Simulation summary

LDA+U run on Ni1 O4 Sr3 (R-3c, rhombohedral) finished: maximum atom-resolved spin moment = 1.508 μB
PET-OMat-S (machine-learned potential) run on Co1 Ir1 Mo1 W1 (Pmmm, orthorhombic), (001) plane strained biaxially by +2.4% (remark: without LO-TO splitting) finished: maximum zone-center phonon frequency (no LO-TO splitting) = 193 cm^-1
PBEsol+DMFT run on TaTiSi2C4 (P3m1) finished: largest paramagnetic-state d-shell local moment at long times = 0.005 μB, largest instantaneous d-shell magnetic moment = 1.458 μB, QP mass enhancement = 1.017
PET-OMAD-S+D3(BJ) (machine-learned potential) run on ordered MgS0.5Te0.5 (I-42d, tetragonal), under 2 GPa finished: average volume per atom = 25.4 Å³/atom
vdW-DF3-opt2 run on La2 O7 Si2 (C2/m, monoclinic) finished: average volume per atom = 14.7 Å³/atom [experimental value: La2 O7 Si2 (P-1): volume = 13.17 Å³/atom (diffraction)]
MACE-MPA-0 (machine-learned potential) run on Cd1 Mg2 Ti1 (P4/mmm, tetragonal) (remark: not the ground state) finished: compression modulus = 60 GPa
r2SCAN+D3(BJ)-ATM+SOC run on Al1 Au6 Mg1 (Fm-3m, cubic) finished: average volume per atom = 16.7 Å³/atom
r2SCAN meta-GGA run on Fe7 Ga1 (I4/mmm, tetragonal), (110) plane strained biaxially by +1.5% (remark: without LO-TO splitting) finished: maximum zone-center phonon frequency (no LO-TO splitting) = 302 cm^-1
DFT (PBEsol) run on Al1 Ga1 N5 Sc3 (R3m, rhombohedral) finished: C13 = 96.67 GPa, C33 = 475.6 GPa, C44 = 128.0 GPa, ν_H = 0.233, isotropic aggregate V_P = 9.201 km/s, v_t (polycrystal) = 5.428 km/s
HSE06 hybrid DFT run on Al4 As4 Hg1 Se1 (R3m, rhombohedral) finished: heat of formation = -0.57 eV/atom
AFQMC run on In2 Mg1 N4 Si1 (I-42m, tetragonal) finished: cohesive energy = 4.547 eV/atom
MACE-MPA-0 (machine-learned potential) run on Ca1 O8 P2 Zr1 (C2/m, monoclinic) finished: Voigt–Reuss–Hill shear modulus = 42.70 GPa, Hill-averaged Young's modulus = 104.1 GPa, ν_H = 0.219, isotropic aggregate V_P = 6.081 km/s, v_t (polycrystal) = 3.647 km/s, Θ_D (elastic) = 500.2 K